Sc(NH3)Br3 (P-1): theory against experiment

Volume. Measurements give 19.62 Å³/atom (293 K, diffraction). Calculations give 19.08 Å³/atom with r2SCAN+rVV10.